Calculated properties

When Hf$_{3}$Si$_{4}$Zr [Pm, no. 6] is calculated with r2SCAN, the density is 8.985 g/cm³, the mean distance to the nearest neighbour is 2.581 Å, the lattice constant a is 5.244 Å, the lattice constant b is 3.777 Å, the lattice constant c is 6.896 Å and the β of the conventional cell is 90.12 °. When Sn3Zr3P5N3 [P-6] is calculated with PBEsol, the density is 4.236 g/cm³, the mean distance to the nearest neighbour is 2.220 Å, the lattice constant a is 9.979 Å, the lattice constant c is 3.758 Å and the mean distance from the Zr site to its 2 nearest neighbours is 2.071 Å. When AgNaS [Cmcm, no. 63] is calculated with PBEsol, the density is 4.369 g/cm³, the mean distance to the nearest neighbour is 2.540 Å, the lattice constant a is 5.643 Å, the lattice constant b is 7.417 Å, the lattice constant c is 5.919 Å and the mean distance from the Na site to its 3 nearest neighbours is 2.922 Å. We ran PBE+D3(BJ) on SSe$_{6}$TeTi$_{4}$ [P3m1, no. 156] and found that its density is 5.487 g/cm³, its mean distance to the nearest neighbour is 2.535 Å, its lattice constant a is 3.489 Å, its lattice constant c is 23.68 Å and its mean distance from the Ti site to its 6 nearest neighbours is 2.552 Å. When B2 TiZn [Pm$\bar{3}$m, no. 221] is calculated with PBEsol, the density is 6.313 g/cm³, the mean distance to the nearest neighbour is 2.685 Å, the lattice constant a is 3.100 Å and the mean distance from the Zn site to its 8 nearest neighbours is 2.685 Å. Experiment gives it a = 3.146 Å (B2 (CsCl type)). We ran PBE on BaSrZr2S6 [P-6m2] and found that its density is 3.938 g/cm³, its mean distance to the nearest neighbour is 2.732 Å, its lattice constant a is 6.840 Å, its lattice constant c is 6.240 Å and its mean distance from the Zr site to its 6 nearest neighbours is 2.560 Å. When As$_{4}$LaMg$_{4}$Rb [P2/m, no. 10] is calculated with PBEsol, the density is 4.095 g/cm³, the mean distance to the nearest neighbour is 2.749 Å, the lattice constant a is 7.410 Å, the lattice constant b is 4.412 Å, the lattice constant c is 7.706 Å and the β of the conventional cell is 90.62 °. We ran PBE on AuZr$_{2}$ [I4/mmm, no. 139] and found that its density is 9.854 g/cm³, its mean distance to the nearest neighbour is 2.998 Å, its lattice constant a is 3.309 Å, its lattice constant c is 11.68 Å and its mean distance from the Zr site to its 12 nearest neighbours is 3.148 Å. Experimentally, it has a = 3.28, c = 11.6 Å (C11b). We ran r2SCAN on hexagonal BiNa$_{3}$ [P6$_{3}$/mmc, no. 194] and found that its density is 3.775 g/cm³, its mean distance to the nearest neighbour is 3.167 Å, its lattice constant a is 5.416 Å and its mean distance from the Bi site to its 11 nearest neighbours is 3.353 Å. Experiment gives BiNa3 (P63/mmc) a density of 3.7 g/cm³ (X-ray density) and a = 5.459, c = 9.674 Å (powder, Debye-Scherrer X-ray diffraction). When CrN [P$\bar{6}$m2, no. 187] is calculated with PBE, the density is 6.803 g/cm³, the mean distance to the nearest neighbour is 2.018 Å, the lattice constant a is 2.678 Å, the lattice constant c is 2.594 Å and the mean distance from the Cr site to its 6 nearest neighbours is 2.018 Å. When CrN (fcc, Fm-3m) is measured, the density is 6.14 g/cm³. When rock-salt ZnS [Fm-3m] is calculated with PBEsol, the density is 5.109 g/cm³, the mean distance to the nearest neighbour is 2.511 Å, the lattice constant a is 5.022 Å and the mean distance from the Zn site to its 6 nearest neighbours is 2.511 Å. Experimentally, ZnS (α, hexagonal, P63mc) has a density of 3.98 g/cm³. We ran PBE on Ca2InGe [Fmmm] and found that its density is 4.266 g/cm³, its mean distance to the nearest neighbour is 3.084 Å, its lattice constant a is 8.634 Å, its lattice constant b is 9.732 Å, its lattice constant c is 9.916 Å and its mean distance from the In site to its 10 nearest neighbours is 3.236 Å. We ran r2SCAN on CaF$_{2}$ [P4/mmm, no. 123] and found that its density is 3.162 g/cm³, its mean distance to the nearest neighbour is 2.380 Å, its lattice constant a is 3.704 Å, its lattice constant c is 2.988 Å and its shortest distance from Ca to another atom is 2.380 Å. In experiments on CaF2 (fluorite, Fm-3m), the density is 3.2 g/cm³. When Ba$_{3}$CaN$_{2}$O [P4/mmm, no. 123] is calculated with PBE, the density is 4.733 g/cm³, the mean distance to the nearest neighbour is 2.546 Å, the lattice constant a is 4.026 Å, the lattice constant c is 10.74 Å and the mean distance from the N site to its first shell of neighbours is 2.311 Å. When cubic PdSe$_{2}$ (-2.4% uniaxial strain along [001]) is calculated with rev-vdW-DF2, the density is 7.303 g/cm³, the mean distance to the nearest neighbour is 2.495 Å, the shortest distance from Pd to its first shell of neighbours is 2.561 Å, the longest distance from Pd to its first shell of neighbours is 2.634 Å and the mean transverse strain is 1.026 %. In the lab, unstrained PdSe2 (distorted pyrite-type orthorhombic, Pbca) shows a density of 6.77 g/cm³. We ran PBE on Sn$_{2}$W [P6$_{4}$22, no. 181] and found that its density is 11.70 g/cm³, its mean distance to the nearest neighbour is 2.924 Å, its lattice constant a is 5.247 Å, its lattice constant c is 7.523 Å and its mean distance from the W site to its 10 nearest neighbours is 2.987 Å.